crystal & symmetry & case & lab value & theory & remark & result \\
\hline
Ba4O3 & R-3m & P = 1 GPa & - & DFT (PBEsol) & - & calculated bandgap 0.00 eV \\
SrVCoP2 & I-4m2 & - & - & PBEsol+DMFT & - & long-time d-shell moment in the paramagnet (maximum over sites) 0.584 μ_B; largest instantaneous d-shell magnetic moment 1.947 μ_B; quasiparticle mass enhancement 1/Z 1.534 \\
SnGeCSi5 & P222 & uniaxially strained by -1.5% along [001] & - & DFT (PBEsol) & - & density of states N(E) averaged over approximately EF ± 0.2 eV 0.167 states/eV per atom; E_strained − E_unstrained 1.301 meV atom⁻¹; uniaxial stress (tension positive) -1.456 GPa \\
LaSiO & C2/m & - & - & DFT (PBEsol) & - & mass per unit volume 5.152 g/cc; average nearest-neighbour interatomic distance 2.394 Å; cell length a 6.821 Å; b-axis length 3.940 Å; lattice parameter c 9.068 Å; angle β between the conventional lattice vectors a and c 104.5 degrees \\
PdSn4 & Ccce & +3% uniaxial strain along [100], other dimensions held & - & LAK & doubtful & density of states N(E) averaged over approximately EF ± 0.2 eV 0.373 states/eV per atom \\
ZrPt2Si3 & I4/mmm & - & - & r2SCAN meta-GGA & - & density of states N(E) averaged over approximately EF ± 0.4 eV 0.314 states/eV per atom \\
Hf5Si3 & P63/mcm & cell parameters taken from Ti5Si3 & - & HSE06 hybrid DFT & - & calculated bandgap 0.00 eV \\
WAlO4 & Cmmm & (001) biaxial strain, ε = +1.5% & unstrained WAlO4 (C2/m): volume = 9.78 Å³/atom (diffraction) & DFT (PBEsol) & - & average volume per atom 10.1 Å³/atom \\
CoPtNi3Al3 & P4mm & - & - & HSE06 hybrid DFT & - & bulk modulus B0 196 GPa \\
FePt & Amm2 & - & FePt (P4/mmm): formation enthalpy = -45.9 kJ/mol (give or take 0.02) & r2SCAN meta-GGA & - & formation energy from the elements -0.24 eV per atom \\
Cs4PtO4 & C2/m & - & - & DFT (PBEsol) & - & density of states N(E) averaged over approximately EF ± 0.2 eV 1.235 states/eV per atom \\
Ti3Pt2Ni & P21/m & - & - & SevenNet-0 (machine-learned potential) & - & formation energy from the elements -0.82 eV per atom \\